Sc4Au4CuAg3 (I4mm) was studied in DFT-PBEsol, where its atomic volume equals 17.5 Å3/atom.

Ni2CuIn (I4/mmm) was studied in PET-OMat-S (machine-learned potential), where its elastic tensor component C44 equals 80.01 GPa, its Poisson's ratio νH in the Hill approximation equals 0.326, its longitudinal sound velocity vl (polycrystalline) equals 4.862 km s⁻¹, its transverse wave speed cT in a polycrystalline solid equals 2.471 km s⁻¹ and its θD from elastic constants equals 348.1 K.

Within HISS, Ca6S5Se (C2/m) (pressurized to 6 GPa) is found to have a calculated direct gap Eg,dir of 4.296 eV.

Within DFT-PBEsol, Mn2Ni3Ag (P4/mmm) is found to have a net magnetic moment μ of 1.43 Bohr magnetons per atom.

ordered In0.4Ga0.6As0.8Sb0.2 (R3m) ((0001)-plane biaxial strain: -2%) was studied in DFT-PBEsol (remark: without LO-TO splitting), where its ω_max(Γ) equals 251 cm^-1.

Within DFT-r2SCAN, CaLa2HfO6 (R3) (remark: doubtful) is found to have an orientationally averaged effective hole mass (harmonic average) of 2.307 m_e.

Within RPA@r2SCAN, TiRhCu2 (I4/mmm) is found to have an E_form of -0.38 eV atom⁻¹.

Zr6GaSb (Pm-3) was studied in DFT-PBEsol, where its density of states within about 0.2 eV of the Fermi energy equals 1.320 states/eV per atom, its Hill-averaged shear modulus GH equals 45.63 GPa, its Hill-averaged Young's modulus equals 120.4 GPa, its elastic tensor component C11 equals 200.1 GPa, its elastic tensor component C12 equals 66.60 GPa and its elastic tensor component C44 equals 35.22 GPa.

SrAlGaB2O7 (R3) was studied in r2SCAN0, where its calculated direct gap Eg,dir equals 7.253 eV.

Cd4MnSeTe4 (R3m) was studied in TASK (remark: not the ground state), where its maximum spin magnetic moment on a single atom equals 4.569 Bohr magnetons.

CuAl6Si2 (P-62m) was studied in DFT-PBEsol (remark: without LO-TO splitting), where its ω_max(Γ) equals 364 cm^-1.

Within PBEsol+U, ZnCoP2O7 (P1) is found to have a net magnetic moment μ of 0.27 Bohr magnetons per atom.

Within MS-PBEl, ordered KNaSe0.5Te0.5 (P4mm) is found to have an atomic volume of 33.4 Å3/atom.

Within PBEsol+DMFT, Pd3In (R-3m) is found to have a highest long-lived on-site d-electron moment in the paramagnetic (PM) phase of 0.029 Bohr magnetons, an instantaneous d-shell moment (maximum over sites) of 0.673 Bohr magnetons and a QP mass enhancement of 1.054.

Within DFT-PBEsol, YAlCO (R-3m) is found to have an orientationally averaged effective hole mass (harmonic average) of 0.403 m_e, a Hill-averaged shear modulus GH of 108.2 GPa, a Hill-averaged Young's modulus of 265.6 GPa, an elastic tensor component C11 of 311.0 GPa and an elastic tensor component C12 of 76.96 GPa.

CdTlN3O6 (R3) was studied in DFT-HSE06, where its calculated electronic band gap equals 3.85 eV.

Na3F2Cl (P-3m1) was studied in HSE06+BSE, where its n at 589 nm including e–h interaction equals 1.592.

MgCu2HfTe4 (I-42m) ((001)-plane biaxial strain: -2%) was studied in DFT-r2SCAN, where its relative change in the (001) interplanar spacing equals 2.529 %.

CaPbCl2I2 (P-1) was studied in r2SCAN+rVV10, where its calculated electronic band gap equals 3.49 eV.

Within DFT-PBEsol, Pb2Mg2SeSTe2 (Pm) (remark: doubtful) is found to have a ⟨ε∞⟩ of 12.45 and a long-wavelength index of refraction (isotropic average) of 3.528.

As measured, unstrained In2O3 (R-3c) has a volume of 12.61 Å³/atom (diffraction). Within DFT-r2SCAN, Rh2O3(II)-type indium(III) oxide (-1.5% [010] uniaxial strain) is found to have an atomic volume of 12.3 Å3/atom.

ordered Cs0.25Rb0.75MgBi (I4mm) was studied in DFT-PBEsol, where its orientationally averaged effective hole mass (harmonic average) equals 0.393 m_e, its Hill-averaged shear modulus GH equals 11.68 GPa, its Hill-averaged Young's modulus equals 29.04 GPa, its maximum phonon frequency at Γ (simulation cell) equals 240.4 cm^-1, its mixing enthalpy with respect to P4/nmm CsMgBi and P4/nmm RbMgBi equals 1.708 meV/atom and its Poisson's ratio νH in the Hill approximation equals 0.243.

As measured, ZrTiO4 (Pbcn) has a formation enthalpy of -3.4964 eV/atom (298 K). ZrTiO4 (I-4m2) was studied in DFT-r2SCAN, where its E_form equals -3.48 eV atom⁻¹.

Within rVV10, Zr2S4Br3Cl (P1) is found to have a lowest zone-center optical phonon frequency (negative if imaginary) of 67.90 cm^-1.

IrRhZnAl (F-43m) ((110)-plane biaxial strain: -2.4%) was studied in DFT-r2SCAN (remark: without LO-TO splitting), where its ω_max(Γ) equals 359 cm^-1.

Co4Ti3Ni (Im-3m) was studied in DFT-r2SCAN, where its E_form equals -0.26 eV atom⁻¹.

Ru5Si (P2/m) was studied in DFT-HSE06, where its calculated electronic band gap equals 0.00 eV.

Within DFT (LDA), carbon dioxide (Cc) (remark: doubtful: it includes the strain energy of another functional's geometry) is found to have an E_form of -1.19 eV atom⁻¹.

Within DFT (LDA), Sn4Si3C (P3m1) ((0001)-plane biaxial strain: +1.5%) is found to have a density of states within about 0.2 eV of the Fermi energy of 0.141 states/eV per atom.

ordered Sn0.5Si2.5P4 (Pm) was studied in r2SCAN+SOC (remark: doubtful: the gap is so narrow that the bands may be inverted), where its orientationally averaged effective hole mass (harmonic average) equals 0.764 m_e.

Within DFT-r2SCAN, SrPdRuGe2 (I-4m2) is found to have a product of resistivity and electron mean free path along the c direction of 17.43 10⁻¹⁶ Ω m².

Within DFT-HSE06, Ti3GaN (Pm-3m) is found to have an atomic volume of 13.5 Å3/atom.